Simulation summary

| compound | symmetry | case | theory | remark | result | experimental value |
|---|---|---|---|---|---|---|
| Cu3O4Sr | Cmmm | neutral native copper interstitial, 32 atoms per supercell | BEEF-vdW | - | total spin magnetic moment of the cell 3.047 μ_B; largest single-site spin moment (m_max) 0.356 μ_B | - |
| MnCo2Si | P4/mmm | Al substituting for Si, 1 in 8 | PBEsol+DMFT | - | largest long-lived d-shell local moment in the paramagnetic state 3.311 μ_B; largest equal-time local magnetic moment of any d shell 3.509 μ_B | - |
| Al3CuLa3Si2 | P31m | neutral aluminum vacancy defect, 27 atoms per supercell | DFT-PBEsol | - | N(E) within ~0.4 eV of EF 0.501 states/eV per atom | - |
| Ge3Sn2 | C2/m | silicon incorporated on the germanium sublattice (site 2 of 3), 1 out of 18 | DFT-HSE06 | - | substitution energy 0.2 eV | - |
| Hf3ZrO2 | C2/m | - | DFT-r2SCAN | - | bulk modulus K 178 GPa | - |
| AsBaGaRh2 | I4mm | (100) slab, 4.2 Å thick | DFT-HSE06 | doubtful: it includes the strain energy of another functional's geometry | surface formation energy 1.1 J m-2 | - |
| orthorhombic chromium monoboride | - | - | DFT-r2SCAN | - | N(E) within ~0.2 eV of EF 0.613 states/eV per atom; mean magnitude of the group velocity on the Fermi surface 3.569 10⁵ m/s | - |
| A15 niobium-tin | - | - | vdW-DF | - | N(E) within ~0.4 eV of EF 1.187 states/eV per atom | - |
| B2CoIrSr | I-4m2 | (100) slab, 3.7 Å thick | HSE12s | doubtful: it includes the strain energy of another functional's geometry | surface formation energy 2.0 J m-2 | - |
| Fe3Co2 | P4/mmm | - | DFT (LDA) | doubtful: it includes the strain energy of another functional's geometry | heat of formation 0.0 eV per atom | - |
| manganese thiogallate | R3m | two-dimensional crystal, 1-layer | DFT (LDA) | - | theoretical band gap 0.0 eV | bulk MnGa2S4 (I-4): band gap 3.47 eV (single crystal, in the basal plane, spectroscopic ellipsometry) |
| Fr2I4Sn | - | (100)-oriented film, thickness ≈ 12 Å, indices referred to the ordered cell | DFT-PBEsol | - | ionization energy 4.6 eV | - |
| ZrTi3Nb3 | - | (001) film, about 15 Å thick (on the ordered crystal's own axes), with Sc for the outermost Zr | HSE12s | - | work function φ 3.1 eV | - |
| Fe5Al | P4/mmm | - | DFT-PBEsol | - | unit-cell edge length a 2.810 Å; unit-cell parameter c 8.417 Å | - |
| Al2As5Ga6N3 | P1 | oxygen incorporated on the nitrogen sublattice (site 2 of 3), 1 out of 6 | DFT-r2SCAN | - | unit-cell edge length a 3.796 Å; b-axis length 6.379 Å; unit-cell parameter c 12.17 Å; change in average atomic volume 2.626 % | - |
| AgBaLaS3 | C2/m | neutral lanthanum antisite on the silver site, vs. pure elements, 36 atoms/cell | DFT-HSE06 | doubtful: it includes the strain energy of another functional's geometry | defect formation enthalpy ΔHf -1.8 eV | - |
| molybdenum monoboride | I4_1/amd | (100) slab, 6.2 Å thick | DFT-HSE06 | - | theoretical band gap 0.0 eV | bulk MoB (α, I41/amd): band gap 0 eV (metallic, no gap) |
| AgPd | P-6m2 | - | PET-MAD-S 1.6 (machine-learned potential) | - | mean atomic volume 16 Å³ per atom | - |
| In2Al2AsSb3 | P1 | neutral Al vacancy (next to 2 As and 2 Sb), 32-atom cell, from the pure elements | DFT-PBEsol | - | defect formation enthalpy ΔHf 2.6 eV | - |
| NbPt2 | Immm | chromium incorporated on the niobium sublattice, 1 out of 9 | DFT-PBEsol | - | N(E) within ~0.4 eV of EF 0.574 states/eV per atom; electron spin polarization in an energy window around EF 0.66 %; largest single-site spin moment (m_max) 1.696 μ_B | - |
| AgBiSe3Sr | P2_1/m | (010) slab, 6.3 Å thick | HLE17 | - | E_vac − E_CBM 4.6 eV | - |
| Ca2GeSiSr2 | Imma | - | DFT-HSE06 | doubtful: it includes the strain energy of another functional's geometry | ΔE_mix vs. P4/nmm SrCaGe and P4/nmm SrCaSi 0.030 meV per atom | - |
| AlB2-type HfB2 | P6/mmm | F substituting for B, 1 in 16 | WC | - | N(E) within ~0.4 eV of EF 0.184 states/eV per atom | - |
| BaMnP | P4/nmm | - | PBEsol+DMFT | - | largest long-lived d-shell local moment in the paramagnetic state 1.622 μ_B; largest equal-time local magnetic moment of any d shell 2.437 μ_B | - |
| In3IrPdTi3 | P-6 | manganese incorporated on the titanium sublattice, 1 out of 9 | DFT-r2SCAN | - | unit-cell edge length a 7.347 Å; unit-cell parameter c 3.064 Å; average distance from the impurity site to the 12 nearest atoms 2.924 Å; change in average atomic volume 0.040 % | - |
| Cd3Mg3Se4Te2 | P1 | neutral magnesium vacancy defect (site 1 of 3), vs. pure elements, 24 atoms/cell | vdW-DF2 | doubtful: it includes the strain energy of another functional's geometry | defect formation enthalpy ΔHf 4.1 eV | - |
| IrSiY2 | Amm2 | (010) slab, 10.3 Å thick | optB88-vdW | - | N(E) within ~0.2 eV of EF 0.831 states/eV per atom | - |
| ZrRhNiIn | F-43m | Ag substituting for In, 1 in 8 | DFT-r2SCAN | - | unit-cell edge length a 6.379 Å; average distance from the impurity site to the 8 nearest atoms 2.791 Å; change in average atomic volume -0.589 % | - |
| AlAuY | Pnma | cadmium incorporated on the gold sublattice, 1 out of 8 | DFT-PBEsol | - | substitution energy 1.4 eV | - |
| GaPt12Y3 | P4/mmm | neutral native platinum interstitial, 32 atoms per supercell | DFT-r2SCAN | - | N(E) within ~0.4 eV of EF 0.543 states/eV per atom | - |
| Si2TaZr3 | Fmm2 | niobium incorporated on the tantalum sublattice, 1 out of 6 | TM | - | N(E) within ~0.4 eV of EF 0.468 states/eV per atom | - |
| TiNbZn2 | P4/mmm | neutral N interstitial, 32-atom cell | DFT-r2SCAN | - | largest displacement of a host atom 0.113 Å | - |